First-principles data

According to DFT-PBE, the O_N defect (next to 3 In, 1 Sc and 2 Y) in monoclinic YScInN3 (space group P21/m, no. 11) (on 1 of 12 sublattice sites) has a unit cell dimension a of 4.698 Å, a b lattice parameter of 4.765 Å, a cell parameter along the c axis of 7.486 Å, a mean dopant–neighbour distance over the 6 closest atoms of 2.436 Å and a relative change in volume per atom of 0.473 %.
At the DFT-PBEsol level, the B_Si defect (site 2 of 4) in triclinic silica (space group P1, no. 1) (on 1 of 8 sublattice sites) shows a unit cell dimension a of 4.831 Å, a b lattice parameter of 6.762 Å, a cell parameter along the c axis of 7.033 Å, a mean dopant–neighbour distance over the 4 closest atoms of 1.463 Å and a relative change in volume per atom of -7.707 %.
At the DFT-PBEsol level, I substituting for Se in zinc-blende CdSe (space group F-43m) (1 in 16) shows a unit cell dimension a of 6.146 Å, a mean dopant–neighbour distance over the 4 closest atoms of 2.999 Å and a relative change in volume per atom of 2.831 %.
At the rev-vdW-DF2 level, hexagonal NbMoS2Se2 (space group P-6m2, no. 187) shows a unit cell dimension a of 3.312 Å, a cell parameter along the c axis of 12.50 Å, a calculated density of 5.746 g/cm³, an average nearest-neighbor distance of 2.508 Å and a mean Nb–neighbor distance (6 nearest neighbors) of 2.476 Å.
According to DFT-PBEsol, Li2PtH4 (space group I4/mmm) has a unit cell dimension a of 4.751 Å and a cell parameter along the c axis of 5.735 Å.
At the DFT (r2SCAN) level, LaRu3B2 (space group P6/mmm) shows a unit cell dimension a of 5.580 Å, a cell parameter along the c axis of 3.024 Å, a calculated density of 9.444 g/cm³, an average nearest-neighbor distance of 2.345 Å and a mean La–neighbor distance (20 nearest neighbors) of 3.173 Å. Measurements on it find a = 5.605, c = 3.006 Å (diffraction).
At the DFT-PBE level, P substituting for S (site 2 of 3) in α-Al2S3 (space group P61) (1 in 18) shows a unit cell dimension a of 6.626 Å, a cell parameter along the c axis of 17.43 Å, a mean dopant–neighbour distance over the 3 closest atoms of 2.408 Å and a relative change in volume per atom of 0.798 %.
At the DFT-PBE level, the Sn_As defect (4-fold site) in tetragonal YCuAs2 (space group P4/nmm, no. 129) (on 1 of 16 sublattice sites) shows a unit cell dimension a of 3.965 Å, a cell parameter along the c axis of 9.787 Å, a mean dopant–neighbour distance over the 4 closest atoms of 2.624 Å and a relative change in volume per atom of 1.490 %.
At the DFT-PBEsol level, CoNiSi4 (space group C2/m) shows a unit cell dimension a of 12.51 Å, a b lattice parameter of 3.768 Å, a cell parameter along the c axis of 6.536 Å, a calculated density of 5.038 g/cm³, an average nearest-neighbor distance of 2.292 Å and a β angle of the conventional unit cell of 100.1 °.
At the PBE+D3(BJ) level, NbWS2Se2 (space group P3m1) shows a unit cell dimension a of 3.288 Å and a cell parameter along the c axis of 12.32 Å.
At the DFT-PBE level, orthorhombic WMoSi4 (space group Cmmm, no. 65) shows a unit cell dimension a of 4.558 Å, a b lattice parameter of 7.870 Å, a cell parameter along the c axis of 4.558 Å, a calculated density of 7.963 g/cm³, an average nearest-neighbor distance of 2.607 Å and a minimum interatomic distance of 2.597 Å.
At the DFT (r2SCAN) level, the Te_P defect in cementite-type Pd3P (on 1 of 8 sublattice sites) shows a unit cell dimension a of 6.208 Å, a b lattice parameter of 7.447 Å, a cell parameter along the c axis of 5.219 Å, a mean dopant–neighbour distance over the 8 closest atoms of 2.625 Å and a relative change in volume per atom of 2.934 %.
At the DFT-PBEsol level, zinc blende ZnSe shows a unit cell dimension a of 5.638 Å, a calculated density of 5.350 g/cm³, an average nearest-neighbor distance of 2.441 Å and a minimum interatomic distance of 2.441 Å. Measurements on it find a = 5.668 Å (cubic, 300 K) and a density of 5.266 g/cm³ (cubic, 300 K).
According to DFT-PBE, Cd substituting for Zn in Hg2ZnTe3 (space group Cm) (1 in 5) has a unit cell dimension a of 7.998 Å, a b lattice parameter of 13.84 Å, a cell parameter along the c axis of 4.599 Å, a mean dopant–neighbour distance over the 4 closest atoms of 2.860 Å and a relative change in volume per atom of 1.378 %.
According to DFT-PBEsol, CaIn2 (space group Cmcm) (under +1% of biaxial strain in the (10-10) plane) has a unit cell dimension a of 4.923 Å, a b lattice parameter of 8.392 Å and a cell parameter along the c axis of 7.714 Å.
At the PBE+D3(BJ) level, trigonal W4S7Se (space group P3m1, no. 156) shows a unit cell dimension a of 3.169 Å and a cell parameter along the c axis of 24.45 Å.
According to DFT (r2SCAN), monoclinic InGa2As3 (space group Pm, no. 6) has a unit cell dimension a of 7.132 Å, a b lattice parameter of 4.110 Å and a cell parameter along the c axis of 10.08 Å.
According to DFT-PBEsol, the In_Cd defect in orthorhombic cadmium stannate (space group Pbam, no. 55) (on 1 of 8 sublattice sites) has a unit cell dimension a of 5.583 Å, a b lattice parameter of 9.997 Å, a cell parameter along the c axis of 3.218 Å, a mean dopant–neighbour distance over the 6 closest atoms of 2.255 Å and a relative change in volume per atom of 0.704 %.
According to DFT-PBEsol, orthorhombic ScPb2TaO6 (space group Amm2, no. 38) has a unit cell dimension a of 8.092 Å, a b lattice parameter of 5.757 Å and a cell parameter along the c axis of 5.829 Å.
According to DFT-PBEsol, indium antimonide-I has a unit cell dimension a of 6.523 Å, a calculated density of 5.661 g/cm³, an average nearest-neighbor distance of 2.825 Å and a mean In–neighbor distance (4 nearest neighbors) of 2.825 Å. Measurements on it find a = 6.479 Å (298 K) and a density of 5780 kg/m³ (zincblende, 298 K).
According to DFT-PBEsol, Ca3NAs (space group Pnma) has a unit cell dimension a of 6.659 Å, a b lattice parameter of 9.461 Å, a cell parameter along the c axis of 6.659 Å, a calculated density of 3.312 g/cm³, an average nearest-neighbor distance of 2.513 Å and a minimum interatomic distance of 2.377 Å. When Ca3NAs (Pnma) is measured, a = 6.72, b = 9.534, c = 6.725 Å (diffraction, on the paper's own axes).
According to DFT-PBEsol, In2GaAlSb4 (space group Pmm2) has a unit cell dimension a of 4.471 Å, a b lattice parameter of 8.951 Å, a cell parameter along the c axis of 6.330 Å, a calculated density of 5.332 g/cm³, an average nearest-neighbor distance of 2.707 Å and a mean Sb–neighbor distance (4 nearest neighbors) of 2.741 Å.
According to DFT-PBE, the Sb_Ti defect in orthorhombic Pb3ZrTi2O9 (space group Cmm2, no. 35) (on 1 of 4 sublattice sites) has a unit cell dimension a of 5.627 Å, a b lattice parameter of 16.87 Å, a cell parameter along the c axis of 4.683 Å, a mean separation between the doped site and its nearest neighbour (NN) of 1.956 Å and a relative change in volume per atom of 3.534 %.
At the DFT-PBEsol level, monoclinic In5Ga2P7 (space group Cm, no. 8) shows a unit cell dimension a of 7.046 Å, a b lattice parameter of 28.46 Å and a cell parameter along the c axis of 4.061 Å.
According to r2SCAN+D3(BJ), hexagonal TaMo3S8 (space group P-6m2, no. 187) has a unit cell dimension a of 3.210 Å and a cell parameter along the c axis of 24.56 Å.
According to r2SCAN+D3(BJ), rhombohedral antimony selenide has a unit cell dimension a of 4.022 Å, a cell parameter along the c axis of 28.91 Å, a calculated density of 5.909 g/cm³, an average nearest-neighbor distance of 2.828 Å and an average spacing between adjacent layers of 9.636 Å. Experimentally, Sb2Se3 (Pnma) has a density of 5.81 g/cm³ (300 K). Experimentally, Sb2Se3 (R-3m) has a = 4.02 Å (film, 15 nm, RHEED).
At the DFT-PBEsol level, the C_N defect in cubic aluminum nitride (space group F-43m, no. 216) (on 1 of 16 sublattice sites) shows a unit cell dimension a of 4.394 Å, a mean dopant–neighbour distance over the 4 closest atoms of 1.954 Å and a relative change in volume per atom of 1.162 %.
According to DFT (r2SCAN), the Zr_Y defect in rock salt yttrium nitride (space group Fm-3m, no. 225) (6.25% Zr-doped) has a unit cell dimension a of 4.871 Å, a mean dopant–neighbour distance over the 6 closest atoms of 2.330 Å and a relative change in volume per atom of -1.559 %.
According to DFT-PBE, Mg2Cu3Zn (space group R-3m) has a unit cell dimension a of 5.059 Å and a cell parameter along the c axis of 12.16 Å.
According to DFT-PBE, rhombohedral GaAlO3 (space group R-3, no. 148) has a unit cell dimension a of 4.934 Å, a cell parameter along the c axis of 13.41 Å, a calculated density of 5.099 g/cm³, an average nearest-neighbor distance of 1.901 Å and a minimum interatomic distance of 1.892 Å.
At the DFT (r2SCAN) level, trigonal barium magnesium niobate (space group P-3m1, no. 164) shows a unit cell dimension a of 5.782 Å and a cell parameter along the c axis of 7.096 Å. Experiment gives it a = 5.77, c = 7.08 Å (hexagonal perovskite, ceramic, X-ray diffraction).
At the DFT (r2SCAN) level, A15 Nb3Pb shows a unit cell dimension a of 5.352 Å. Measurements on it find a = 5.333 Å (diffraction).